Computed values

[r²SCAN] Zn₄N in #221: V/N = 13.9 Å^3/atom
[PBEsol] Co₂RuHf₃ in #164: V/N = 15.8 Å^3/atom
[MACE-MPA-0 (machine-learned potential)] IrCe₂Ge in #11: V/N = 23.7 Å^3/atom
[r²SCAN] Pb₃S₂Te in #164, P3m1 configuration, 17% heteroatomic pairs: V/N = 29.2 Å^3/atom
[r2SCAN+SOC] RuC in Immm: V/N = 10.6 Å^3/atom
[PBEsol] Cu₁₀Ni₅Ti in #65: V/N = 11.3 Å^3/atom
[SevenNet-0 (machine-learned potential)] Ga₃Co₂ in #164, +2% axial strain in the [0001] direction: V/N = 13.8 Å^3/atom
[HSE06+D3] GeClF₃ in #36, pressurized to 4 GPa: V/N = 15.6 Å^3/atom
[r2SCAN+rVV10] PbSi4C3Ge2 in Imm2: V/N = 16.1 Å^3/atom
[PBEsol] Ga₄SrBaO₈ in #1: V/N = 15.0 Å^3/atom
[r²SCAN] CuNi5Al2 in I4/mmm: V/N = 11.1 Å^3/atom
[PET-MAD-S 1.6 (machine-learned potential)] Pb₂HgCa₄ in #166: V/N = 32.0 Å^3/atom
[PBEsol] Y₃C₂ in #166, pressurized to 1.5 GPa: V/N = 20.1 Å^3/atom
[rev-vdW-DF2] CsAs₄N₃O₆ in #191: V/N = 17.6 Å^3/atom
[CHGNet 0.3.0 (machine-learned potential)] Ni₄CaSrF₁₂ in #12: V/N = 13.8 Å^3/atom
[HSE06] Cu₂V in #71: V/N = 12.1 Å^3/atom
[PBEsol] InMg₂SrGe in #107: V/N = 25.0 Å^3/atom
[PBEsol] Cd₂Hg₂MgTe₅ in #160: V/N = 34.2 Å^3/atom
[PBEsol] Ga₂Se₃ in #169, biaxial ε_∥ = -0.5%, (101̄0) plane: V/N = 24.5 Å^3/atom [experimental value: unstrained Ga2Se3 (Cc): volume = 24.56 Å³/atom (diffraction)]
[HSE06] Cr₂Ti₂C₃ in #166 (remark: doubtful: a missing or small moment may come from starting with too little spin, or none): V/N = 10.0 Å^3/atom
[PBEsol] AlIn₃P₃As in #6: V/N = 24.7 Å^3/atom
[rigid-ion Morse (force field)] Ti₂ZrAl₄O₁₂ in #148, -1.5% axial strain in the [112̄0] direction: V/N = 9.6 Å^3/atom
[rev-vdW-DF2] MoSeTe in C2/m: V/N = 23.6 Å^3/atom
[PBEsol] Ag4Au5Zn in P2/m, +0.5% uniaxial strain along [100]: V/N = 16.5 Å^3/atom